First-principles data

ScAlN2 (P4/mmm), +3% biaxial strain in the (100) plane, other dimensions held by DFT (PBE) (remark: doubtful) => average electronic part of the relative permittivity 9.277, mean long-wavelength refractive index 3.046
monoclinic Br1 Cd1 Cs1 I2 (C2, no. 5) by r2SCAN meta-GGA (remark: doubtful: it includes the strain energy of another functional's geometry) => configurational energy (Pmmm ordering taken as zero) 8.223 meV per atom
GaAl3N4 (C2/m) by DFT (PBEsol) => hole effective mass (harmonic mean over directions) 0.508 mₑ
InGaSbAs3 (P3m1) by r2SCAN+D3(BJ) (remark: doubtful: it includes the strain energy of another functional's geometry) => E_f 0.0 eV per atom
monoclinic Hf1 O7 Si1 Y2 (Cm, no. 8) by DFT-LDA => me* 0.48 mₑ
chalcopyrite-type LiPN2, -1% biaxial strain parallel to (001) by DFT (PBE) => theoretical E_gap 3.8 eV
orthorhombic B2 Co1 Pt1 (Pmn2_1, no. 31), using the FeCoB2 cell parameters by DFT-LDA => electronic density of states near the Fermi level (within about 0.2 eV) 0.536 states/eV per atom
Bi2 Ge1 Te4, 2D form by DFT (PBEsol) (remark: doubtful) => ionization energy 5.2 eV
HfZrW2P4 (Pmm2), -2.25% biaxial strain in the (010) plane by r2SCAN meta-GGA => longest W bond length in the first coordination shell 2.527 angstrom, out-of-plane strain normal to (010) 1.945 %
Ge6SSe2Te3 (C2), -0.5% biaxial strain in the (001) plane by DFT (PBE) => total energy per atom referenced to zero strain 0.329 meV per atom, mean in-plane stress σ∥ (positive = tensile) -0.304 GPa
anatase hafnium oxide (I4_1/amd, no. 141), -1% biaxial strain parallel to (001) by PET-OMAD-S (machine-learned potential) => atomic volume 14 A^3/atom; vs measured: unstrained HfO2 (P21/c): volume = 11.53 Å³/atom (diffraction)
monoclinic ordered Ta0.2Nb0.8C (C2/m, no. 12) by DFT (PBE) => electronic density of states near the Fermi level (within about 0.2 eV) 0.347 states/eV per atom
rhombohedral Pb2ZrTiO6 (PZT 50/50) (R3m, no. 160) by DFT (PBEsol) => atomic volume 13 A^3/atom
CrI2 (P21), +1.5% biaxial strain in the (010) plane by PET-OMat-S+D3(BJ) (machine-learned potential) => atomic volume 32 A^3/atom; vs measured: unstrained CrI2 (Cmc21): volume = 33.43 Å³/atom (diffraction)
tetragonal Al2 Ta1 Ti1 (I4/mmm, no. 139) by DFT (PBE) => lowest optical phonon frequency at Γ (imaginary shown as negative) 128.8 cm^-1
NaBaVO4 (P3m1) by PBE+U => length of lattice vector a 5.873 angstrom, lattice constant c 7.511 angstrom